How well do first-principles methods describe VC10O6N3H8 (C2)?

### Volume
| source | value | notes |
|---|---|---|
| expt. | 10.31 Å³/atom | 293 K, diffraction |
| r²SCAN+rVV10 | 9.65 Å³/atom | calculated |
| r²SCAN+D3(BJ) | 9.781 Å³/atom | calculated |
| PET-MAD-S 1.6+D3(BJ) (machine-learned potential) | 9.783 Å³/atom | calculated |
| r²SCAN+D3(BJ)-ATM | 9.887 Å³/atom | calculated |
| rVV10 | 9.904 Å³/atom | calculated |